Benchmark for ScFe4P2 (P42/mnm)

Lattice constant a
- calculated, PBEsol: 6.795 Å
- calculated, PBE: 6.867 Å
- calculated, r2SCAN: 7.207 Å
- lab: 6.962 Å (X-ray diffraction)

Lattice constant c
- calculated, PBEsol: 3.518 Å
- calculated, r2SCAN: 3.523 Å
- calculated, PBE: 3.59 Å
- lab: 3.622 Å (X-ray diffraction)